First-principles data

## Y₃Pt₄As₄ in Immm
r2SCAN meta-GGA results
enthalpy of formation: -1.11 eV per atom

## Ba2Pd6GaAs in R-3m
DFT-LDA results
remark: doubtful: the average over energy may be far from the value at the Fermi level itself, and can even change the other way
electronic DOS in a window of about ±0.2 eV centered on the Fermi energy: 0.332 states/eV per atom

## Ag2FeCuAs2O8 in P-4
DFT (PBEsol) results
remark: doubtful
electronic DOS in a window of about ±0.4 eV centered on the Fermi energy: 0.246 states/eV per atom
spin polarisation in the vicinity of the Fermi level: -75.61 %

## Pd₂CuGa in P4/mmm, biaxially strained by +1.6% in the (001) plane, cell otherwise fixed
PBEsol+SOC results
calculated energy gap: 0.00 eV

## MgHg₂Te₃ in Cmc2₁
HSE06 hybrid DFT results
calculated smallest direct gap: 1.069 eV

## Hf2RhCu3Al2 in P3m1
PET-OMat-S (machine-learned potential) results
remark: without LO-TO splitting
top zone-centre optical mode: 331 cm⁻¹

## MgSnS₂ in Pmmm
PET-OMat-S (machine-learned potential) results
VRH shear modulus G: 30.45 GPa
isotropic Young's modulus in the Voigt–Reuss–Hill (VRH) scheme: 78.40 GPa
Poisson's ratio (Hill): 0.287
longitudinal sound velocity v_l (polycrystalline): 5.064 km s⁻¹
polycrystalline shear wave velocity: 2.766 km s⁻¹
Debye characteristic temperature from elastic data: 329.7 K

## Rb4KNaLi2Te4 in I-42m
WC results
enthalpy of formation: -1.08 eV per atom

## NbPd₂CoSi₄ in Pm, same cell size and shape as ZrPd₂CoSi₄
r2SCAN meta-GGA results
electronic DOS in a window of about ±0.2 eV centered on the Fermi energy: 0.329 states/eV per atom

## LiNdSe₂ in R3̄m
SevenNet-0 (machine-learned potential) results
remark: without LO-TO splitting
top zone-centre optical mode: 213 cm⁻¹

## Cu3Au-type VPt₃, +2% isotropic strain within the (001) plane
r2SCAN meta-GGA results
magnetic moment per atom: 0.35 Bohr magnetons per atom
experiment: unstrained VPt3 (Pm-3m): saturation moment per atom = 0.025 μB (4.2 K, high-field magnetization to 150 kOe)

## WCo4Ga3 in P4/mmm
PET-OMat-S (machine-learned potential) results
bulk elastic modulus: 195 GPa

## Tl₂SeCl₄Br₂ in I4/mmm, -1.5% isotropic strain within the (001) plane
DFT (PBEsol) results
m_e*: 0.43 m0

## NbV2As in Cmcm
MS1 results
remark: doubtful: it includes the strain energy of another functional's geometry
enthalpy of formation: -0.47 eV per atom

## MnAu₂Ag₆ in P1̄, under uniaxial strain of -2% in the [100] direction
HSE06 hybrid DFT results
magnetic moment per atom: 0.51 Bohr magnetons per atom

## chalcopyrite magnesium germanium diphosphide, +3% isotropic strain within the (001) plane
SCAN results
V/N: 22.3 Å^3/atom